Computed values

Ti₄CN₃ (P4/mmm) (-1% uniaxial strain along [001]) was studied in GFN1-xTB (tight binding), where its volume equals 9.3 Å³ per atom.

MgZnO₂ (Pmn2₁) (-1% biaxial strain in the (001) plane) was studied in GGA-PBE, where its volume equals 12.2 Å³ per atom.

CdZnTe2 (P3m1) was studied in GGA-PBE, where its volume equals 32.9 Å³ per atom.

Within PET-OMAD-S (machine-learned potential), CsBiF₄ (R3̄m) is found to have a volume of 19.5 Å³ per atom.

Hf₂ZrNbO₈ (Pmm2) (+1.6% biaxial strain in the (001) plane) was studied in GGA-PBEsol, where its volume equals 11.1 Å³ per atom.

ZrWO₅ (I4mm) (at 5 GPa) was studied in LDA, where its volume equals 18.5 Å³ per atom.

Within r²SCAN, Co₂ZrSi₂ (I4/mmm) is found to have a volume of 13.4 Å³ per atom.

Within CHGNet 0.3.0 (machine-learned potential), Li₂TaNbO₆ (Pmm2) is found to have a volume of 12.9 Å³ per atom.

face-centered cubic Ni was studied in GGA-PBEsol, where its volume equals 10.4 Å³ per atom. Experimentally, Ni (Fm-3m) has a volume of 10.94 Å³/atom (diffraction).

Ta₂C₃ (Pnma) was studied in PET-OMAD-S (machine-learned potential), where its volume equals 10.6 Å³ per atom.

Within GGA-PBE, Si₃TiO₈ (Cmmm) is found to have a volume of 10.7 Å³ per atom.

Within GGA-PBEsol, Zn₄S₂SeTe (Pmm2) is found to have a volume of 22.0 Å³ per atom.